First-principles data

| Compound | Space group | Case | Theory | Result | experimental value |
|---|---|---|---|---|---|
| RuAlSi | P-1 | 99Ru Mössbauer spectroscopy | r²SCAN | isomer shift (IS) at the Ru site relative to Ru metal -0.44 mm/s; Ru Mössbauer quadrupole coupling constant e²qQ 0.39 mm/s; EFG tensor eigenvalue V<sub>zz</sub> for Ru 5.09 ×10²¹ V/m²; (V<sub>xx</sub> − V<sub>yy</sub>)/V<sub>zz</sub> at the Ru site 0.29 | - |
| SrAgZn<sub>2</sub>Al | Imm2 | - | r²SCAN | density of states at the Fermi energy 0.49 per eV per atom | - |
| CaCd<sub>2</sub>P<sub>2</sub> | P-3m1 | - | HSE | calculated bandgap 1.60 eV | band gap 1.58 eV (powder, photoluminescence) |
| NaYbP<sub>2</sub>S<sub>6</sub> | P-1 | - | r²SCAN | abs(m<sub>spin</sub>) on Yb (SOC) 0.60 Bohr magnetons; total spin magnetization with SOC 0.88 μB per formula unit | - |
| Sr<sub>6</sub>NiAu<sub>2</sub> | R-3 | - | r²SCAN | log-log slope of magnetic moment versus volume 2.30; bulk modulus B 17.1 GPa | - |
| SrAg<sub>2</sub>Al<sub>5</sub> | Immm | - | r²SCAN | number of electrons in occupied 4d states per Ag atom 9.7; mean energy of the filled silver 4d states measured from the Fermi level -6.25 eV; number of electrons in occupied 3p states per Al atom 2.4; mean energy of the filled aluminum 3p states measured from the Fermi level -3.46 eV | - |
| Zr<sub>6</sub>RhZn | R-3 | - | r²SCAN | reflectivity at 450 nm 57 %; reflectivity at 550 nm 64 %; reflectivity at 633 nm 67 %; reflectivity at 650 nm 67 % | - |
| BaRh<sub>2</sub>B<sub>2</sub>N | I4/mmm | - | r²SCAN | Drude plasma energy ħΩ_p 4.53 eV; root-mean-square Fermi velocity 7.42 ×10⁵ m/s; bulk resistivity × electron mean free path 18.5 ×10⁻¹⁶ Ω m²; lowest free-carrier plasma energy 1.73 eV; largest principal plasma frequency 5.41 eV; resistivity–mean free path product along the best axis 12.9 ×10⁻¹⁶ Ω m² | - |
| CaNi<sub>2</sub>O<sub>4</sub> | P2/c | - | r2SCAN+U | bulk elastic modulus 138 GPa | - |
| BiAuS<sub>2</sub> | P1 | - | r2SCAN+rVV10 | band center ε_3p − E<sub>VBM</sub> of occupied S states -3.02 eV | - |
| Ag<sub>3</sub>TeS<sub>3</sub>I | R3m | - | r2SCAN+rVV10 | heat of formation -0.11 eV per atom | - |
| Cs2LiGdAt6 | Fm-3m | - | r2SCAN+rVV10 | electron density-of-states effective mass 27 m_0; effective density of states in the conduction band at room temperature 3.5e+21 cm⁻³; E(next same-spin CB) − E(lowest CB) 0.04 eV; effective mass (holes) 1.0 m_0; effective hole mass for density of states calculations 4.0 m_0; VB effective density of states at room temperature 2e+20 cm⁻³ | - |